Task: estimate the HSE06+BSE result for Rb2CaMgF6 (No. 225) (at 3 gigapascals).
Answer: binding energy of the lowest direct exciton 1.391 eV and refractive index at 589 nm with excitons 1.524

Task: estimate the HISS result for ZrGeSb (No. 129) (ε_[001] = -1%, uniaxial).
Answer: density of states within about 0.2 eV of the Fermi level 0.274 states/eV per atom, energy relative to the unstrained cell 1.537 meV/atom and uniaxial stress, positive in tension -2.223 GPa

Task: estimate the DFT (PBEsol) result for ScAuAg2 (No. 139).
Answer: elastic Debye temperature 263.1 K

Task: estimate the DFT (PBEsol) result for LaLuY2O6 (No. 6) (ε_[100] = +0.5%, uniaxial).
Answer: calculated band gap 3.94 eV

Task: estimate the hybrid DFT (HSE06) result for CsRbGe2F6 (Pm).
Answer: calculated band gap 4.99 eV

Task: estimate the DFT-LDA result for WSiC2 (Pmn21).
Answer: calculated band gap 0.00 eV

Q: What does hybrid DFT (HSE06) give for BaYIn2 (No. 123)?
A: The lowest optical phonon at the zone centre (negative if imaginary) is 68.95 cm⁻¹.

Q: What does MS-PBEl give for GaAl2NAs2 (No. 44)?
A: The density of states within about 0.4 eV of the Fermi level is 0.031 states/eV per atom.

Q: What does DFT (r2SCAN) give for Zn5NiO6 (C2/m)?
A: The formation energy is -1.46 eV per atom.

Q: What does DFT (r2SCAN) give for Y2InGaSe (No. 8)?
A: The volume is 24.2 Å³ per atom.

Q: What does PBEsol+SOC give for Ir2NiGa (P4/mmm)?
A: The density of states within about 0.2 eV of the Fermi level is 0.764 states/eV per atom.

Task: estimate the DFT (PBEsol) result for Sn3SiO8 (Immm).
Answer: static dielectric constant 15.3

Task: estimate the DFT (PBEsol) result for NaDyS2 (No. 166) (biaxial ε∥ = -1%, (11-20) plane).
Answer: magnetic moment 1.25 μB per atom

Q: What does DFT (r2SCAN) give for VMoP2 (No. 26) (m/n superlattice, m = 2, n = 2)?
A: The mean distance from V to its 6 nearest neighbours is 2.395 Å.

Q: What does r2SCAN+SOC give for Mo3In (No. 223)?
A: The formation energy is 0.13 eV per atom.

Task: estimate the vdW-DF3-opt1 result for KGeP (No. 156).
Answer: calculated smallest direct gap 0.733 eV

Task: estimate the DFT (r2SCAN) result for V4NiPd (Cmmm).
Answer: lattice constant a 3.967 Å, lattice constant b 12.07 Å, lattice constant c 3.238 Å, density 7.901 g/cm³, mean distance to the nearest neighbour 2.561 Å and shortest distance from V to its first shell of neighbours 2.561 Å

Q: What does DFT (r2SCAN) give for ordered Zr0.25Ti0.75S2 (No. 1)?
A: The mean distance from Zr to its 7 nearest neighbours is 2.594 Å.

Task: estimate the DFT (PBEsol) result for HfNbTa2Ge2 (No. 63).
Answer: transverse speed of sound in a polycrystal 2.274 km/s and elastic Debye temperature 293.3 K

Task: estimate the hybrid DFT (HSE06) result for ordered Ga0.2Al0.8P (No. 160).
Answer: calculated band gap 2.22 eV

Q: What does DFT (PBEsol) give for SrRhCoP2 (No. 119)?
A: The elastic constant C33 is 104.8 GPa, the elastic constant C44 is 38.07 GPa, the Poisson's ratio (Hill average) is 0.290, the longitudinal speed of sound in a polycrystal is 5.060 km/s, the transverse speed of sound in a polycrystal is 2.750 km/s and the elastic Debye temperature is 356.1 K.

Q: What does PET-OMat-S+D3(BJ) (machine-learned potential) give for Lu3GaInN5 (No. 44)?
A: The volume is 12.5 Å³ per atom.

Q: What does MS2 give for YCu4Ag (F-43m)?
A: The formation energy is -0.23 eV per atom.

Q: What does DFT (PBEsol) give for Cu3Sc3SiSe8 (No. 81) (biaxial ε∥ = -1.2%, (001) plane) (remark: without LO-TO splitting)?
A: The highest zone-center phonon is 401 cm⁻¹.

Q: What does DFT (PBEsol) give for Sn2AlNbO6 (Pmm2) (remark: doubtful: it relaxed to a cell whose proportions differ from the given one's by over 8%)?
A: The lowest optical phonon at the zone centre (negative if imaginary) is -109.3 cm⁻¹, the mean electronic relative permittivity is 7.090 and the long-wavelength refractive index (mean over directions) is 2.663.

Task: estimate the hybrid DFT (HSE06) result for SrO4 (No. 15) (remark: without LO-TO splitting).
Answer: highest zone-center phonon 1349 cm⁻¹

Task: estimate the BEEF-vdW result for TiNbGe2Si2 (F222).
Answer: volume 15.3 Å³ per atom

Task: estimate the DFT (PBEsol) result for TiFeNiAl (No. 216) (biaxial ε∥ = +4.5%, (001) plane) (remark: without LO-TO splitting).
Answer: highest zone-center phonon 373 cm⁻¹

Task: estimate the r2SCAN0 result for Y2S2Te (No. 71).
Answer: calculated band gap 3.59 eV

Task: estimate the MACE-MPA-0 (machine-learned potential) result for PdNiIn2 (No. 225).
Answer: volume 16.8 Å³ per atom

Q: What does AM05 give for Na4OI2 (No. 139)?
A: The volume is 25.4 Å³ per atom.
When it is measured, the volume is 25.03 Å³/atom (diffraction).

Q: What does DFT (r2SCAN) give for RuIr5 (Cmmm) (+3% biaxial strain in the (001) plane, other dimensions held)?
A: The mean distance to the nearest neighbour is 2.737 Å, the shortest distance from Ru to its first shell of neighbours is 2.747 Å and the longest distance from Ru to its first shell of neighbours is 2.767 Å.